Calculated properties

GGA-PBEsol predicts that Ir4Ni in I4/m, #87 has a mean atomic volume of 13 Å³ per atom.

r2SCAN+D3(BJ)-ATM gives Cu10SnGe in C2/m, #12 (under an applied pressure of 6 GPa) a mean atomic volume of 12 Å³ per atom.

PET-OMAD-S (machine-learned potential) predicts that LiCdBi in F-43m, #216 has a mean atomic volume of 26 Å³ per atom.

SevenNet-l3i5 (machine-learned potential) gives CuZn5 in R32, #155 (remark: doubtful: it relaxed to a cell whose proportions differ from the given one's by over 8%) a mean atomic volume of 14 Å³ per atom.

mBEEF gives MnRuPdAl in F-43m, #216 (remark: not the ground state) a mean atomic volume of 14 Å³ per atom.

GGA-PBEsol predicts that Hf3SeS in Cmcm, #63 has a mean atomic volume of 19 Å³ per atom.

GGA-PBEsol gives MgHg2ZnTeS3 in Cm, #8 a mean atomic volume of 25 Å³ per atom.

mBEEF predicts that ZrSi2 in P6222 has a mean atomic volume of 16 Å³ per atom. As measured, ZrSi2 (Cmcm) has a volume of 16.79 Å³/atom (diffraction).